DFT results

[PBEsol+DMFT] cubic ordered Zr0.5Ti0.5Co in No. 225, -2.4% biaxial strain in the (111) plane, other dimensions held: computed band gap Eg = 0.00 eV
[DFT (PBEsol)] cubic FeHfMg4 in No. 216 (remark: not the ground state): total magnetic moment per atom = 0.13 Bohr magnetons per atom
[SOGGA11] cubic AlCuPtTi in No. 216: density of states within about 0.2 eV of the Fermi energy = 0.426 states/eV per atom, average Fermi velocity = 2.634 10⁵ m/s
[DFT (r2SCAN)] monoclinic Co2Cr3Fe2 in No. 8 (remark: doubtful: it includes the strain energy of another functional's geometry): ΔHf = 0.25 eV atom⁻¹
[DFT (PBEsol)] orthorhombic AsBa4Mg4O2P3 in No. 38, -4.5% biaxial strain in the (010) plane, other dimensions held: computed band gap Eg = 0.00 eV
[PET-OMat-S (machine-learned potential)] tetragonal SrZn6 in No. 123 (remark: without LO-TO splitting): highest phonon wavenumber at q = 0 (without LO–TO splitting) = 180 cm^-1
[DFT (LDA)] RuMn2Al3 in P4/mmm: total magnetic moment per atom = 0.66 Bohr magnetons per atom
[DFT (PBEsol)] trigonal AsB6P2Sb3 in No. 156 (remark: without LO-TO splitting): highest phonon wavenumber at q = 0 (without LO–TO splitting) = 749 cm^-1
[DFT (r2SCAN)] tetragonal ordered CdS0.4Se0.6 in No. 139, -1.2% uniaxial strain along [001]: strain energy = 1.152 meV per atom, uniaxial stress (tension positive) = -1.291 GPa
[DFT (r2SCAN)] orthorhombic Cu4Fr3Rb in No. 47: isotropic shear modulus μ (Hill approximation) = 6.23 GPa, Hill-averaged Young's modulus = 15.30 GPa, Poisson's ratio (Hill) = 0.228, aggregate compressional wave velocity VP = 1.839 km s⁻¹, transverse sound velocity vt of the polycrystalline aggregate = 1.092 km s⁻¹, Debye temperature derived from elastic moduli = 105.2 K
[GFN1-xTB (tight binding)] orthorhombic Pb4Se2SnTe3 in No. 44, +4.5% biaxial strain in the (010) plane, other dimensions held: strain energy = 67.71 meV per atom, mean biaxial stress (tension positive) = 6.231 GPa
[GW (G₀W₀@PBE)] orthorhombic Cl2Hg in No. 62, +4.5% biaxial strain in the (100) plane: computed band gap Eg = 5.43 eV [measured: unstrained Cl2Hg (Pnma): band gap = 4.4 eV]
[r2SCAN+rVV10] orthorhombic NiPd3Sn4Zr4 in No. 42: ΔHf = -0.38 eV atom⁻¹
[DFT (r2SCAN)] tetragonal ordered AlP0.2Sb0.8 in No. 82, at 3 GPa: harmonic mean of the directional hole effective masses = 0.275 m₀
[DFT (r2SCAN)] monoclinic S2SbSnY4 in No. 10, -1.6% biaxial strain in the (010) plane: longest center-to-vertex distance in the S coordination polyhedron = 2.893 Å, strain along the (010) plane normal = 1.233 %
[rev-vdW-DF2] trigonal Mo2Se4Te2V in No. 156, on the lattice of NbMo2Se4Te2: computed band gap Eg = 0.00 eV
[r2SCAN+D3(BJ)] cubic Cl4Si in No. 217: computed minimum direct band gap = 6.510 eV
[HSE06+D3(BJ)] triclinic C2H6N10S2 in No. 2, at 3 GPa: computed minimum direct band gap = 3.219 eV
[GW (G₀W₀@r2SCAN)] MgNb2O6 in P-31m: computed band gap Eg = 4.89 eV [measured: MgNb2O6 (Pbcn): optical gap = 4.2 eV (single crystal, 15 K, optical absorption edge)]
[TPSS] orthorhombic Al3PtY4 in No. 25, -4.5% biaxial strain in the (010) plane: density of states within about 0.2 eV of the Fermi energy = 0.843 states/eV per atom
[DFT (r2SCAN)] orthorhombic Au4TiZn3 in No. 65 (remark: doubtful: it includes the strain energy of another functional's geometry): energy per atom referenced to the P4/mmm atomic arrangement = 8.241 meV per atom
[mBEEF] trigonal C4MoNbSi2 in No. 156: V/N = 11.9 Å3/atom
[DFT (PBEsol)] hexagonal La2MgN in No. 194: V/N = 25.3 Å3/atom
[DFT (PBEsol)] trigonal Pb3SeTe2 in No. 164 (remark: doubtful): harmonic mean of the directional hole effective masses = 0.117 m₀